DFT results

| formula | symmetry | theory | bulk modulus [GPa] | experiment |
|---|---|---|---|---|
| Ni2PtSi6 | C2/c | r2SCAN | 162 | - |
| KTi8Nb4TlPb2Sn3 | C2/m | r2SCAN+rVV10 | 59 | - |
| Mg3Rh6Ga2Bi | I4/mmm | r2SCAN | 73 | - |
| orthorhombic Ti3CN2 | Immm | r2SCAN | 286 | - |
| orthorhombic vanadium chromium carbide VCr2C | Cmcm | r2SCAN | 302 | - |
| tetragonal Ga2MgSiN4 | I-42m | r2SCAN | 194 | - |
| NaTa7Nb2C9 | P4/mmm | r2SCAN | 204 | - |
| cubic bismuth copper nickel oxide BiCu3Ni4O12 | Im-3 | r2SCAN+rVV10 | 227 | - |
| triclinic thallium rhenium technetium oxide Tl2ReTc3O16 | P1 | r2SCAN+rVV10 | 21 | - |
| hexagonal scandium molybdenum silicide Sc3Mo2Si3 | P6_3/mcm | r2SCAN | 147 | - |
| ReB2-type RuB2 | P6_3/mmc | r2SCAN | 312 | RuB2 (Pmmn): bulk modulus = 281 GPa (X-ray diffraction under pressure) |
| soluble anhydrite (CaSO4) | P6_222 | r2SCAN+rVV10 | 69 | CaSO4 (anhydrite, Cmcm): bulk modulus = 54 GPa |
| cubic iron aluminum carbide Fe12Al4C3 | Im-3m | r2SCAN | 156 | - |
| trigonal strontium copper iridium oxide Sr7CuIr16O48 | P31m | r2SCAN | 92 | - |
| orthorhombic lanthanum zinc oxide La2Zn2O5 | Pnma | r2SCAN | 124 | - |
| Ta48Ge15Sb | P1 | r2SCAN | 211 | - |